DFT results

In the lab, Al4C3 (R-3m) shows a highest zone-centre phonon of 864 cm⁻¹ (the highest of six Raman-active modes, at room temperature, by Raman spectroscopy, on a powder). With DFT-PBEsol, we obtain for rhombohedral Al4C3 [R-3m] (+3% biaxial strain in the (0001) plane, other dimensions held) (remark: without LO-TO splitting) a highest-frequency Γ mode without LO–TO splitting of 843 cm-1.
Calculations on lead metasilicate (PbSiO3) [Cmcm] with MACE-MPA-0+D3(BJ) (machine-learned potential) (remark: without LO-TO splitting) yield a highest-frequency Γ mode without LO–TO splitting of 714 cm-1.
In experiments on MoSSe (P3m1), the highest zone-centre phonon is 442 cm⁻¹ (film, 1 layer, 10 K, Raman). With PBE+D3(BJ), we obtain for MoSSe [P-6m2] ((0001) biaxial strain, ε = -0.75%) (remark: without LO-TO splitting) a highest-frequency Γ mode without LO–TO splitting of 460 cm-1.
Experimentally, CuCl (F-43m) has a highest zone-centre phonon of 173 cm⁻¹ (single crystal, 80 K, Raman). With DFT-r2SCAN, we obtain for wurtzite CuCl [P63mc] (remark: without LO-TO splitting) a highest-frequency Γ mode without LO–TO splitting of 265 cm-1.
With PET-OMAD-S (machine-learned potential), we obtain for Cd7S5Se2 [I-4m2] (remark: without LO-TO splitting) a highest-frequency Γ mode without LO–TO splitting of 280 cm-1.
Calculations on Li4PH [I41/a] with r²SCAN+D4 (remark: without LO-TO splitting) yield a highest-frequency Γ mode without LO–TO splitting of 911 cm-1.
With DFT-PBEsol, we obtain for a freestanding sheet of HfSTe (isotropic in-plane strain of +2.25%) (remark: without LO-TO splitting) a highest-frequency Γ mode without LO–TO splitting of 292 cm-1.
With DFT (LDA), we obtain for Co2NiAl6 [P-3m1] (remark: without LO-TO splitting) a highest-frequency Γ mode without LO–TO splitting of 341 cm-1.
With SevenNet-0 (machine-learned potential), we obtain for CrTiC2 [R-3m] (remark: without LO-TO splitting) a highest-frequency Γ mode without LO–TO splitting of 771 cm-1.
Measurements on unstrained GaN (P63mc) find a highest zone-centre phonon of 692 cm⁻¹ (300 K, inelastic x-ray scattering). Calculations on gallium nitride (GaN) ((0001) biaxial strain, ε = +0.5%) with DFT-PBEsol (remark: without LO-TO splitting) yield a highest-frequency Γ mode without LO–TO splitting of 673 cm-1.
As measured, MoP (P-6m2) has a highest zone-centre phonon of 409 cm⁻¹ (single crystal, Raman at room temperature). Calculations on MoP [P-6m2] with PET-MAD-S 1.6 (machine-learned potential) (remark: without LO-TO splitting) yield a highest-frequency Γ mode without LO–TO splitting of 370 cm-1.
Calculations on Al2InN3 [I4/mmm] with PET-OMat-S (machine-learned potential) (remark: without LO-TO splitting) yield a highest-frequency Γ mode without LO–TO splitting of 709 cm-1.
With PET-OMAD-S (machine-learned potential), we obtain for In3Ga2AlN6 [Cm] (remark: without LO-TO splitting) a highest-frequency Γ mode without LO–TO splitting of 665 cm-1.
When unstrained ZnTe (F-43m) is measured, the highest zone-centre phonon is 176.8 cm⁻¹ (inelastic neutron scattering at room temperature). Calculations on zinc telluride (ZnTe) (ε_biax = -3% in the (110) plane, all other strains zero) with DFT-PBE (remark: without LO-TO splitting) yield a highest-frequency Γ mode without LO–TO splitting of 190 cm-1.
Calculations on Cd2ZnTe3 [I-4m2] with bond-order (force field) (remark: without LO-TO splitting) yield a highest-frequency Γ mode without LO–TO splitting of 234 cm-1.
With DFT-PBE, we obtain for rock-salt TiN [Fm-3m] (remark: without LO-TO splitting) a highest-frequency Γ mode without LO–TO splitting of 506 cm-1.